Simulation summary

crystal; space group; case; functional; remark; result; measured
hexagonal-diamond Ge; -; +1.2% (10-10) biaxial strain; GFN1-xTB (tight binding); -; V/N 25 A^3/atom; unstrained Ge (Fd-3m): volume 22.64 Å³/atom (298 K, diffraction)
tetragonal Mn3 Sn1; I4/mmm; +3.6% (001) biaxial strain; PBEsol; -; "cell parameter a 4.002 Å; c-axis length 7.024 Å; mass density 8.370 g/cm3; mean distance to the closest neighbouring atom 2.662 Å; shortest center-to-vertex distance in the Sn coordination polyhedron 2.662 Å; maximum distance from Sn to its first-shell neighbors 2.830 Å"; -
Ge2Si3O10; C2; -; PBE; -; "shortest center-to-vertex distance in the Si coordination polyhedron 1.619 Å; maximum distance from Si to its first-shell neighbors 1.641 Å"; -
cubic Pd1 Sb1 Sc1; F-43m; constrained to the ScNiSb lattice; PBEsol; -; "mean distance to the closest neighbouring atom 2.613 Å; avg. NN distance at the Pd site (8 neighbors) 2.613 Å"; -
monoclinic Ge1 Si3 Ti3 W1; Pm; (001) biaxial strain, ε_∥ = +2.4%, ε_⊥ = 0; r2SCAN; -; "mean distance to the closest neighbouring atom 2.636 Å; shortest center-to-vertex distance in the Si coordination polyhedron 2.602 Å; maximum distance from Si to its first-shell neighbors 3.107 Å"; -
hexagonal Al1 Ga1 O6 Sc2; P-6m2; -; TPSS; -; calculated lowest direct bandgap 3.589 eV; -
monoclinic Hf1 Si4 Ta1; P2/c; -; PBE; -; formation energy from the elements -0.5 eV/atom; -
orthorhombic Ge1 Mg1 O4 Zn1; I2_12_12_1; -; MACE-MPA-0 (machine-learned potential); without LO-TO splitting; maximum zone-center phonon frequency (no LO-TO splitting) 712 cm⁻¹; -
orthorhombic Bi1 Cl1 Se1; Pnma; pressure: 1.5 GPa; SevenNet-0 (machine-learned potential); -; V/N 30 A^3/atom; -
Mo3S4Te2; -; sheet, +1.6% uniaxial strain along a shortest lattice vector, other dimensions held; PBEsol; doubtful; CBM depth below vacuum 3.5 eV; -
rhombohedral Al2 C1 Te1; R3m; -; PBEsol; -; "cell parameter a 3.623 Å; c-axis length 19.99 Å; mass density 4.242 g/cm3; mean distance to the closest neighbouring atom 2.142 Å; shortest center-to-vertex distance in the Al coordination polyhedron 1.934 Å; maximum distance from Al to its first-shell neighbors 2.110 Å"; -
CdZnS2; P-4m2; +0.5% biaxial strain in the (110) plane; HSE06@PBE; -; calculated lowest direct bandgap 2.302 eV; -
tetragonal Ce1 Cu2 Ge1 Si1; I4mm; (100) biaxial strain, ε_∥ = +1.6%, ε_⊥ = 0; PBEsol; doubtful; "DOS within ~0.2 eV of E_F 1.156 states/eV per atom; spin polarization near the Fermi level 59.13 %; E_strained − E_unstrained 7.584 meV/atom"; -
cubic Pd1 Te2; Pa-3; -; PBEsol; -; "mass density 8.377 g/cm3; mean distance to the closest neighbouring atom 2.723 Å; cell parameter a 6.594 Å; avg. NN distance at the Te site (4 neighbors) 2.790 Å"; Pd1 Te2 (CdI2 type, P-3m1): density 8.29 g/cm³ (polycrystal)
ordered GaSe0.5S0.5; -; 2D sheet; PBEsol+D3(BJ)-ATM+SOC; doubtful; VBM depth below vacuum 6.0 eV; -
hexagonal C2 Re1 Sc1; P6_3/mmc; -; PET-OMat-S (machine-learned potential); -; V/N 11 A^3/atom; -
TaS2; R-3m; -1% biaxial strain in the (0001) plane; PBE+D3(BJ); -; ε_⊥ (normal to the (0001) plane) 0.377 %; -
wurtzite ZnS; -; +2.25% uniaxial deformation along [0001], cell otherwise fixed; PBEsol; without LO-TO splitting; maximum zone-center phonon frequency (no LO-TO splitting) 321 cm⁻¹; unstrained ZnS (F-43m): highest zone-centre phonon 277 cm⁻¹ (Raman scattering at room temperature)
monoclinic ordered Sn0.125Ge0.875Te; Cm; -; optB88-vdW; -; CBM effective mass 0.31 m₀; -
tetragonal Hg1 K2 Te4 Ti1; I-42m; (001) biaxial strain, ε_∥ = -4.5%, ε_⊥ = 0; PBEsol; -; calculated lowest direct bandgap 1.070 eV; -
rhombohedral Hf4 Si5 W1; R-3m; pressure: 9 GPa; r2SCAN; -; DOS within ~0.2 eV of E_F 0.228 states/eV per atom; -
PbP; P4/mmm; -; r2SCAN; -; "mass density 7.889 g/cm3; mean distance to the closest neighbouring atom 2.873 Å; cell parameter a 2.954 Å; c-axis length 5.745 Å; avg. NN distance at the P site (6 neighbors) 2.927 Å"; -
chalcopyrite AgGaTe2; -; -; PBE; without LO-TO splitting; maximum zone-center phonon frequency (no LO-TO splitting) 194 cm⁻¹; -
trigonal Ga5 In1 P6; P3m1; -; HSE06@PBE; -; calculated lowest direct bandgap 1.958 eV; -